First-principles data

In experiments on unstrained Mo2S3 (P21/m), the volume is 16.48 Å³/atom (diffraction). Within r2SCAN meta-GGA, Mo2S3 in #11 ((001)-plane biaxial strain: +2.25%) is found to have a mean atomic volume of 17.2 Å3/atom. Experiment gives unstrained NbC (NaCl type, Fm-3m) a density of 7.85 g/cm³ (X-ray density). Within r2SCAN meta-GGA, NbC in #187 (uniaxial strain ε = +0.8% along [0001]) is found to have an a of 3.053 Å, a lattice parameter c of 2.885 Å, a crystal density of 7.479 g cm⁻³, a mean nearest-neighbour distance of 2.278 Å, a shortest C–X distance (X in the first shell) of 2.278 Å and a d_max from C to its first coordination shell of 2.278 Å. PbAg2S2 in I41/amd was studied in SevenNet-0 (machine-learned potential) (remark: without LO-TO splitting), where its highest phonon wavenumber at q = 0 (without LO–TO splitting) equals 312 cm^-1. SiH8 in #119 (at p = 1 GPa) was studied in HSE06+D3, where its calculated band gap equals 8.32 eV. Within HSE06 hybrid DFT, In2B3N5 in #119 (at p = 2 GPa) is found to have a calculated band gap of 1.72 eV. BaTiO3 in Amm2 was studied in DFT-LDA, where its harmonic mean of the directional hole effective masses equals 1.392 m_0. CaZrSO6 in P312 was studied in r2SCAN meta-GGA, where its B_0 equals 119 GPa. As8Te3 in #166 was studied in r2SCAN+D3(BJ), where its density of states within about 0.4 eV of the Fermi energy equals 0.181 states/eV per atom.